DFT results

ordered HfGe<sub>0.5</sub>Si<sub>0.5</sub>O<sub>4</sub> (I-4, no. 82), -3% strain applied along the [100] axis
functional: GGA-PBEsol
c-axis length: 10.53 Å
mass per unit volume: 8.210 g/cc
mean NN distance: 1.778 Å
d<sub>min</sub>(Hf–first shell): 2.077 Å
longest center-to-vertex distance in the Hf coordination polyhedron: 2.326 Å
average strain perpendicular to the loading direction: 1.020 %

full-Heusler FeCo<sub>2</sub>In, +3% biaxial strain parallel to (001)
functional: GGA-PBEsol
mass per unit volume: 9.205 g/cc
mean NN distance: 2.569 Å
d<sub>min</sub>(In–first shell): 2.569 Å
longest center-to-vertex distance in the In coordination polyhedron: 2.569 Å
ε<sub>zz</sub> (z normal to the (001) plane): -3.593 %

β-Ag2Te (P21/c), +3% biaxial strain in the (001) plane
functional: GGA-PBE
longest center-to-vertex distance in the Ag coordination polyhedron: 3.370 Å
ε<sub>zz</sub> (z normal to the (001) plane): -2.993 %

wurtzite GaN (P63mc)
functional: GFN1-xTB (tight binding)
volume per atom: 13.0 Å³/atom
experiment: volume = 11.52 Å³/atom (diffraction)

LiHfZr<sub>2</sub> (Pmm2, no. 25)
functional: MACE-MPA-0 (machine-learned potential)
remark: without LO-TO splitting
highest-frequency Γ mode without LO–TO splitting: 305 cm⁻¹

tungsten mononitride (WN) (P6<sub>3</sub>mc, no. 186)
functional: GGA-PBEsol
lattice parameter a: 2.886 Å
c-axis length: 6.412 Å
mass per unit volume: 14.20 g/cc
mean NN distance: 1.990 Å
d<sub>min</sub>(N–first shell): 1.990 Å
longest center-to-vertex distance in the N coordination polyhedron: 2.063 Å
experiment: WN (phase not stated): density = 15940 kg/m³

tetragonal barium iron molybdenum oxide (No. 123), P4/mmm order with 67% unlike pairs
functional: GGA-PBEsol
net magnetization: 0.35 μB per atom
experiment: Ba2FeMoO6 (Fm-3m): saturation moment per atom = 0.37 μB (polycrystal, 8 K, SQUID magnetometry)

CaMg<sub>2</sub>Bi<sub>2</sub> (P-3m1, no. 164), +1% biaxial strain parallel to (0001)
functional: PBE+D3(BJ)
orientationally averaged effective hole mass (harmonic average): 0.096 mₑ
elastic strain energy: 1.591 meV per atom
mean in-plane normal stress in the tension-positive convention: 0.847 GPa
experiment: unstrained CaMg2Bi2 (P-3m1): hole mass = 0.46 m_e (single crystal, density-of-states mass from room-temperature Seebeck and Hall data)

ordered PdSe<sub>0.5</sub>Te<sub>0.5</sub>, ultrathin sheet, at the lattice parameters of Mn<sub>2</sub>SeTe
functional: GGA-PBEsol
remark: doubtful
E<sub>vac</sub> − E<sub>F</sub>: 5.02 eV

PdNi<sub>6</sub>AgIn<sub>4</sub> (Pmm2, no. 25)
functional: PET-OMat-S (machine-learned potential)
E<sub>f</sub>: -0.03 eV per atom

Mn<sub>2</sub>Cu<sub>3</sub> (C2/m, no. 12), +2% biaxial strain parallel to (001)
functional: LDA
net magnetization: 1.26 μB per atom

AgNiAsCl (R3m)
functional: r²SCAN
density of states within about 0.2 eV of the Fermi energy: 0.663 states/eV per atom
average band velocity magnitude at E<sub>F</sub>: 2.798 10⁵ m/s

BaMnSb2 (I4/mmm), -2.4% biaxial strain in the (001) plane
functional: GGA-PBE
remark: not the ground state
volume per atom: 30.2 Å³/atom
experiment: unstrained BaMnSb2 (I4/mmm): volume = 31.22 Å³/atom (diffraction)

Nb3TiO8 (C2/m)
functional: MACE-MPA-0 (machine-learned potential)
lowest ω<sub>opt</sub>(Γ) (< 0 if imaginary): -153.0 cm⁻¹

ordered IrNiGe<sub>0.75</sub>Si<sub>1.25</sub> (Pm, no. 6), [100]–[001] shear strain: +5.4%
functional: GGA-PBEsol
density of states within about 0.4 eV of the Fermi energy: 0.342 states/eV per atom
elastic strain energy: 14.30 meV per atom
τ: 6.183 GPa

TaHfSe<sub>2</sub>S<sub>2</sub>, ultrathin sheet
functional: PET-OMat-S (machine-learned potential)
E<sub>f</sub>: -1.17 eV per atom

manganese phosphorus trisulfide (MnPS<sub>3</sub>) (C2/m, no. 12)
functional: rev-vdW-DF2
lattice parameter a: 5.994 Å
lattice constant b: 10.40 Å
c-axis length: 6.695 Å
mass per unit volume: 3.034 g/cc
mean NN distance: 2.149 Å
interaxial angle β in the conventional cell: 107.2 degrees
experiment: a = 6.08 Å (on the paper's own axes)

WAg<sub>3</sub> (I4/mmm, no. 139)
functional: GGA-PBE
density of states within about 0.2 eV of the Fermi energy: 0.983 states/eV per atom
average band velocity magnitude at E<sub>F</sub>: 2.185 10⁵ m/s

ordered Na<sub>0.5</sub>Li<sub>0.5</sub>FeAs (P4mm, no. 99)
functional: GGA-PBE
density of states within about 0.2 eV of the Fermi energy: 0.569 states/eV per atom

MoW2NbC4 (Pmm2)
functional: MACE-MPA-0 (machine-learned potential)
volume per atom: 10.6 Å³/atom

SbNbC<sub>2</sub>, ultrathin sheet
functional: LDA
orientationally averaged effective hole mass (harmonic average): 0.666 mₑ

Sr2TiZrO6 (P4/mmm)
functional: GGA-PBEsol
mass per unit volume: 5.246 g/cc
mean NN distance: 2.134 Å
lattice parameter a: 4.030 Å
c-axis length: 7.998 Å
average Zr-site bond length (6 nearest neighbors): 2.039 Å

ordered Sn<sub>0.5</sub>Si<sub>0.5</sub>O<sub>2</sub> (Cmmm, no. 65)
functional: PW91
volume per atom: 10.4 Å³/atom

YAlN<sub>2</sub> (C2/m, no. 12)
functional: r²SCAN
electron band mass: 0.33 mₑ

VRuS<sub>4</sub> (P2<sub>1</sub>/c, no. 14), at a pressure of 5 GPa
functional: LDA
net magnetization: 0.48 μB per atom

MnNiAlSn (F-43m, no. 216)
functional: AM05
density of states within about 0.2 eV of the Fermi energy: 0.752 states/eV per atom
average band velocity magnitude at E<sub>F</sub>: 2.828 10⁵ m/s
spin polarisation in the vicinity of the Fermi level: -65.20 %
largest local spin magnetic moment μ<sub>spin</sub>: 3.210 Bohr magnetons

Mo<sub>2</sub>PtAg (Pmm2, no. 25), ε = -3.6% along [010], all other strain components zero
functional: revPBE
calculated E<sub>gap</sub>: 0.00 eV

Zr<sub>3</sub>PtS<sub>8</sub> (R-3m, no. 166), biaxially strained by -3% in the (11-20) plane, cell otherwise fixed
functional: r²SCAN
orientationally averaged effective hole mass (harmonic average): 0.539 mₑ

ordered Ca<sub>0.5</sub>Sr<sub>0.5</sub>TiO<sub>3</sub> (P4mm, no. 99)
functional: PBE+U
calculated E<sub>gap</sub>: 2.27 eV

NbN (P63mc)
functional: GGA-PBE
density of states within about 0.2 eV of the Fermi energy: 0.299 states/eV per atom
average band velocity magnitude at E<sub>F</sub>: 3.185 10⁵ m/s
G<sub>Hill</sub>: 49.56 GPa
E<sub>VRH</sub>: 138.5 GPa
energy per atom referenced to the WC-type structure: 381.9 meV per atom
VRH Poisson's ratio: 0.398
experiment: NbN (hexagonal epsilon-NbN, P63/mmc): Poisson's ratio = 0.272 (ceramic, 300 K, ultrasonic interferometry); NbN (hexagonal): Young's modulus = 480 GPa; NbN (phase not stated): shear modulus = 156 GPa (isotropic average)

K<sub>2</sub>ZrWSe<sub>6</sub> (P4/mmm, no. 123)
functional: GGA-PBEsol
volume per atom: 26.4 Å³/atom

24R-silicon carbide, +1.5% strain applied along the [11-20] axis
functional: Vashishta (force field)
elastic strain energy: 2.347 meV per atom
uniaxial stress (+ tensile, − compressive): 4.815 GPa